Calculated properties

compound & symmetry & case & theory & remark & volume [Å³ per atom] & measured \\
\hline
AsHgSb & P3m1 & (0001) biaxial strain, ε = -1% & DFT-LDA & doubtful: it relaxed to a cell whose proportions differ from the given one's by over 8% & 23.9 & - \\
Al2Ga2N3P & R3m & (0001) biaxial strain, ε = -0.5% & DFT (r2SCAN) & - & 12.7 & - \\
BOPV & P4/nmm & - & DFT (r2SCAN) & - & 12.5 & - \\
Al3CuNiPt & Pmm2 & at 7.5 gigapascals & AM05 & - & 15.1 & - \\
Ta3Mo5 & Imm2 & - & EAM (force field) & - & 16.4 & - \\
CoIr2 & C2/m & - & PET-OMat-S (machine-learned potential) & - & 13.4 & - \\
PdPt4 & C2/m & at 8 gigapascals & EAM (force field) & - & 14.5 & - \\
Pb4SSnTe4 & I4/mmm & -0.8% strain applied along the [001] axis & DFT (PBEsol) & - & 31.5 & - \\
IrNiPtSi3 & Pmm2 & - & PET-OMat-S (machine-learned potential) & - & 14.3 & - \\
Ba2TlZn7 & P-4m2 & - & DFT (r2SCAN) & - & 23.1 & - \\
Hf2SSeTe2 & Pmm2 & at 0.5 gigapascals & BEEF-vdW & - & 29.2 & - \\
CoIrNb & P6_3/mmc & - & HSE12 & - & 13.5 & - \\
B4Nb3Ta & Pm-3m & - & DFT (r2SCAN) & - & 12.2 & - \\
Ti3Ta7 & C2/m & - & BEEF-vdW & - & 17.9 & - \\
SiSn & P-3m1 & -1% strain applied along the [11-20] axis & DFT (PBEsol) & - & 26.7 & - \\
C4Cl4S3 & P-1 & at 3 gigapascals & HSE06+D3 & - & 18.2 & C4Cl4S3 (P-1) at ambient pressure: volume 21.18 Å³/atom (180 K, diffraction) \\
Fe8Al3 & R-3m & no spin & DFT (r2SCAN) & - & 10.9 & - \\
C4TaW2Zr & C2/m & - & MACE-MPA-0 (machine-learned potential) & - & 11.3 & - \\
AgFePd3 & Cmcm & - & hybrid DFT (HSE06) & - & 15.4 & - \\
YbMn2Ga2 & I4/mmm & - & DFT (r2SCAN) & not the ground state; doubtful & 19.1 & - \\
Bi2LiNaTe4 & P2/m & - & DFT (PBEsol) & - & 30.4 & - \\
Au3Ga2Ni3 & Pmmm & - & r2SCAN+rVV10 & - & 13.8 & - \\
Br2Cl4Hf3 & P3m1 & - & rev-vdW-DF2 & - & 22.4 & - \\
carbon dioxide-III & Cmce & - & optB88-vdW & - & 13.7 & CO2 (Pa-3): volume 14.82 Å³/atom (150 K, diffraction) \\
FeGa5Ta & P4/mmm & - & SOGGA & - & 14.9 & - \\
Sb2SSeTe & C2/m & -3% biaxial strain in the (100) plane & vdW-DF2 & - & 31.4 & - \\
Pb2MgCdSn2Se6 & C2 & -1% biaxial strain in the (010) plane & DFT (r2SCAN) & - & 26.1 & - \\
CoFeNiPt & Pmmm & - & EAM (force field) & - & 11.7 & - \\
Co3CuPt2 & C2/m & - & DFT (PBEsol) & - & 12.3 & - \\
AgCuGeHgTe4 & I-4 & +0.8% strain applied along the [110] axis & optPBE-vdW & - & 32.0 & - \\
As2C3Ta5 & R-3m & - & hybrid DFT (HSE06) & - & 13.3 & - \\
Fe5Co2Pt2Ni & P4mm & +1.2% biaxial strain in the (100) plane & DFT (PBEsol) & - & 12.1 & - \\